Experiment gives BiSbSe2Te (alloy, R-3m) a band gap of 0.16 eV (300 K, onset of infrared transmittance).
Q: What does revPBE+D3 give for BiSbSe$_2$Te (R3m)?
A: The computed energy gap is 0.39 eV.

Measurements on Hf (P63/mmc) find a band gap of 0 eV (a metal, no gap).
Q: What does LAK give for hcp Hf (P6$_3$/mmc)?
A: The computed energy gap is 0.00 eV.

Task: estimate the DFT-PBEsol result for ordered Sn$_{0.125}$Ge$_{0.75}$Si$_{0.125}$ (Cm) ((001)-plane biaxial strain: +1.5%).
Answer: mean density of states in a window of roughly ±0.2 eV centred on E$_F$ 0.050 states/eV per atom, E$_{strained}$ − E$_{unstrained}$ 4.162 meV atom⁻¹ and ⟨σ$_∥$⟩ (tension positive) 1.848 GPa

Task: estimate the MACE-MPA-0 (machine-learned potential) result for SnTeO$_4$ (Pnma).
Answer: enthalpy of formation -1.12 eV per atom

Task: estimate the DFT-PBE result for WC-type NbN ((10$\bar{1}$0)-plane biaxial strain: -2.4%).
Answer: mean density of states in a window of roughly ±0.2 eV centred on E$_F$ 0.120 states/eV per atom, E$_{strained}$ − E$_{unstrained}$ 29.54 meV atom⁻¹ and ⟨σ$_∥$⟩ (tension positive) -18.54 GPa

Task: estimate the DFT-PBE result for Pd3PtAl3Ge (R3).
Answer: mean density of states in a window of roughly ±0.2 eV centred on E$_F$ 0.236 states/eV per atom

Task: estimate the PW91 result for Ba$_2$La$_2$MnO$_6$ (I4/mmm) (uniaxially strained by -0.5% along [110]).
Answer: net magnetization 0.37 μ_B/atom

Task: estimate the PET-MAD-S 1.6 (machine-learned potential) result for ordered In$_{0.5}$Sc$_{0.5}$N (P4/mmm) (fixed YScN$_2$ cell).
Answer: lowest zone-center optical phonon frequency (negative if imaginary) 124.2 1/cm

Q: What does DFT-PBEsol give for VSiC$_2$ (P6$_3$mc)?
A: The density is 3.962 g cm⁻³, the nearest-neighbor distance averaged over all atoms is 1.901 Å, the lattice parameter a is 3.087 Å, the lattice constant c is 10.47 Å and the average of the 4 shortest interatomic distances from the V site is 1.944 Å.

Q: What does rev-vdW-DF2 give for Al$_2$SbBr (P$\bar{6}$m2)?
A: The mean density of states in a window of roughly ±0.2 eV centred on E$_F$ is 0.224 states/eV per atom.

Measurements on TiO2 (P42/mnm) find a volume of 10.41 Å³/atom (diffraction).
Task: estimate the DFT-PBEsol result for TiO$_2$ (P6$_2$22).
Answer: volume 19.6 A^3/atom

Q: What does DFT (LDA) give for AlB3As4 (P-43m)?
A: The lowest zone-center optical phonon frequency (negative if imaginary) is 144.4 1/cm.

Q: What does DFT-PBE give for FeNiSbI (P3m1)?
A: The mean density of states in a window of roughly ±0.2 eV centred on E$_F$ is 0.985 states/eV per atom, the Fermi velocity averaged over the Fermi surface is 2.309 10⁵ m/s, the spin polarization near the Fermi level is -33.54 % and the largest on-site spin moment is 1.090 μ_B.

As measured, SnO2 (tetragonal, P42/mnm) has a formation enthalpy of -577.6 kJ/mol (298.15 K).
Task: estimate the DFT (r2SCAN) result for SnO$_2$ (Fd$\bar{3}$m) (remark: doubtful: it includes the strain energy of another functional's geometry).
Answer: enthalpy of formation -1.37 eV per atom

Q: What does DFT (LDA) give for Ti$_6$Ni$_7$Ga$_{16}$ (Fm$\bar{3}$m) (pressure: 1.5 GPa)?
A: The mean density of states in a window of roughly ±0.4 eV centred on E$_F$ is 0.431 states/eV per atom.

Q: What does PW91 give for Sc2Ga2Al3N7 (Cm)?
A: The orientationally averaged effective hole mass (harmonic average) is 0.527 mₑ.

Task: estimate the HSE06@PBE result for MgCd2ZnSe4 (Amm2) (-3.6% uniaxial strain along [100]).
Answer: computed energy gap 1.85 eV

Q: What does DFT-PBEsol give for Ba$_3$ZrTi$_2$O$_9$ (P4/mmm) ((001)-plane biaxial strain: -1.2%)?
A: The effective mass of electrons is 0.62 mₑ.

Q: What does DFT (r2SCAN) give for Ti$_2$ZrMoGe$_4$ (C2/m)?
A: The enthalpy of formation is -0.37 eV per atom.

Task: estimate the DFT-PBEsol result for Ti2TaAlC2 (P63/mmc) (-1.2% biaxial strain in the (0001) plane).
Answer: mean density of states in a window of roughly ±0.4 eV centred on E$_F$ 0.350 states/eV per atom, E$_{strained}$ − E$_{unstrained}$ 4.486 meV atom⁻¹ and ⟨σ$_∥$⟩ (tension positive) -4.777 GPa

Q: What does DFT-PBEsol give for C14 TiZn2 (P63/mmc) (-3% biaxial strain in the (0001) plane)?
A: The strain perpendicular to the (0001) plane is 1.956 %.

Q: What does CHGNet 0.3.0 (machine-learned potential) give for BiSbS$_3$ (C2) ((001)-plane biaxial strain: +2%)?
A: The E$_{strained}$ − E$_{unstrained}$ is 1.425 meV atom⁻¹ and the ⟨σ$_∥$⟩ (tension positive) is 0.193 GPa.

Task: estimate the DFT-PBEsol result for Ta6O13 (C2/m) (+2.4% biaxial strain in the (001) plane).
Answer: mean density of states in a window of roughly ±0.4 eV centred on E$_F$ 0.279 states/eV per atom, E$_{strained}$ − E$_{unstrained}$ 19.30 meV atom⁻¹ and ⟨σ$_∥$⟩ (tension positive) 9.044 GPa

Task: estimate the r²SCAN+rVV10 result for CrFeCl$_4$ (Cm) ((001)-plane biaxial strain: +2.4%).
Answer: mean density of states in a window of roughly ±0.2 eV centred on E$_F$ 0.564 states/eV per atom, spin polarization near the Fermi level -58.46 % and largest on-site spin moment 3.747 μ_B

Q: What does PBE+U give for ScMn$_4$B$_3$O$_{10}$ (Cm)?
A: The enthalpy of formation is -2.66 eV per atom.

Q: What does rigid-ion Morse (force field) give for ordered Sn$_{0.5}$Ge$_{0.5}$O$_2$ (Pmn2$_1$) ((010)-plane biaxial strain: -1%)?
A: The volume is 10.5 A^3/atom.

Q: What does r²SCAN0 give for alpha′-NaV$_2$O$_5$ (starting structure Pmn2_1)?
A: The largest on-site spin moment is 0.669 μ_B.

Experimentally, HgS (α, P3121) has a formation enthalpy of -58 kJ/mol.
Q: What does DFT (r2SCAN) give for wurtzite HgS (initial structure: wurtzite) (remark: doubtful)?
A: The enthalpy of formation is -0.19 eV per atom.

Q: What does DFT-PBEsol give for PtAgCu$_4$ (Pm)?
A: The density is 11.96 g cm⁻³, the nearest-neighbor distance averaged over all atoms is 2.544 Å, the lattice parameter a is 4.427 Å, the unit-cell parameter b is 2.735 Å, the lattice constant c is 6.417 Å and the lattice parameter β (conventional cell) is 95.23 deg.

Experiment gives WTe2 (1T', 6-layer polytype) a band gap of 0.06 eV (quantum spin Hall monolayer on bilayer graphene/6H-SiC, scanning tunneling spectroscopy).
Q: What does HSE06@PBE give for 2H-WTe$_2$ (P6$_3$/mmc) ((0001)-plane biaxial strain: +2.4%)?
A: The computed energy gap is 0.99 eV.

Task: estimate the DFT (LDA) result for ordered Ga$_{0.5}$Al$_{1.5}$O$_3$ (R3) ((0001)-plane biaxial strain: -0.75%).
Answer: strain perpendicular to the (0001) plane 0.440 %

Task: estimate the optB88-vdW result for B$_2$NP (P$\bar{6}$m2).
Answer: enthalpy of formation 0.06 eV per atom